| Compound | Space group | Case | Functional | Remark | Result | expt. |
|---|---|---|---|---|---|---|
| cubic BaSi$_{2}$ | - | (001) in-plane biaxial strain of +1.2% | PET-OMat-S (machine-learned potential) | - | V/N 26.2 Å^3/atom | unstrained BaSi2 (P-3m1): volume = 25.20 Å³/atom (diffraction) |
| InAsO$_{4}$ | Cmcm | - | DFT-PBEsol | - | m$_{h}$* (harmonic average over directions) 1.667 m_e; VRH shear modulus G 39.91 GPa; Young's modulus (Voigt–Reuss–Hill average) 101.9 GPa; Poisson's ratio (Voigt–Reuss–Hill average) 0.277; polycrystalline longitudinal sound velocity 4.932 km s⁻¹ | - |
| Ru2IrCuAl2 | F222 | - | DFT-PBEsol | without LO-TO splitting | top zone-centre optical mode 394 cm^-1 | - |
| BaCu2P4 | I4/mmm | - | PET-OMat-S (machine-learned potential) | - | V/N 19.3 Å^3/atom | - |
| K4SeS5 | Cm | - | PET-MAD-S 1.6 (machine-learned potential) | - | K$_{0}$ 19 GPa | - |
| Co2Al2SnSi | Imma | - | DFT (LDA) | - | magnetization M 0.07 μB/atom | - |
| ScO$_{2}$ | C2/m | - | hybrid DFT (HSE06) | - | calculated band gap 5.23 eV | - |
| KRbAl2Te4 | P2/m | - | DFT (LDA) | - | frequency of the lowest Γ-point optical mode (negative values denote imaginary frequencies) 39.82 cm^-1; relative permittivity ε$_{r}$ (electronic contribution, averaged over directions) 5.847; n$_{avg}$ (long-wavelength limit, mean over directions) 2.418 | - |